Simulation summary

| Formula | Space group | System | experimental value | Method | Computed band gap [eV] |
|---|---|---|---|---|---|
| Co2Ag2CuRh | C2/m | - | - | DFT (LDA) | 0.00 |
| 1T-PdSe2 | - | - | PdSe2 (Pbca): band gap 0.4 eV (powder, resistivity) | vdW-DF2 | 0.00 |
| USbBi | #129 | - | - | LDA (VWN) | 0.00 |
| Sc-Ti-Cu compound Sc2TiCu | #123 | under uniaxial strain of -1.5% in the [001] direction | - | DFT-r2SCAN | 0.00 |
| C10H6As4S4 | Fmmm | - | - | HISS | 0.69 |
| Hg2SO4 | #13 | (001) in-plane biaxial strain of +2.4%, no out-of-plane cell relaxation | - | HSE06@PBE | 2.91 |
| B2Br3I3 | #6 | under 4 GPa pressure | - | BLYP+D3(BJ) | 2.16 |
| KInI3 | R3 | - | - | DFT-HSE06 | 1.44 |